With DFT-LDA, we obtain for CaCdOS (space group P6₃mc) (+1.5% uniaxial strain along [0001], other dimensions held) a hole mass (harmonic mean over directions) of 0.479 m_e. With PBEsol+DMFT, we obtain for VS₂ (space group R3m) a largest lasting moment of a d shell in the paramagnet of 0.443 μB, a largest instantaneous moment of a d shell of 1.822 μB and a mass enhancement of the quasiparticles of 1.400. Calculations on MnNi₃Pt (space group I4mm) (on the lattice of MnNi3Co) with DFT (PBEsol) yield a net magnetic moment of 0.53 μB per atom. Calculations on KSc2NbO6 (space group R3) with hybrid DFT (HSE06) yield a calculated band gap of 5.05 eV. In experiments on unstrained CuCl2 (monoclinic layered, C2/m), the ordered moment is 0.5 μB (for Cu, 2 K, neutron powder diffraction). Calculations on CuCl₂ (space group C2/m) (on the lattice of CuBr2) with rev-vdW-DF2 yield a largest spin moment on one atom of 0.464 μB. With HSE06+D3(BJ), we obtain for C₁₂H₈AgN₅Se₃ (space group C2) a calculated smallest direct gap of 1.329 eV and a hole mass (harmonic mean over directions) of 0.717 m_e. With PET-MAD-S 1.6 (machine-learned potential), we obtain for Zr₃Co₄Si₄ (space group Immm) (-2.4% biaxial strain in the (001) plane, other dimensions held) an energy relative to the unstrained cell of 21.44 meV/atom and a mean in-plane stress, positive in tension of -10.89 GPa. Calculations on SrWO₄ (space group P2/c) with MACE-MPA-0+D3(BJ) (machine-learned potential) yield a volume of 14.3 Å³ per atom.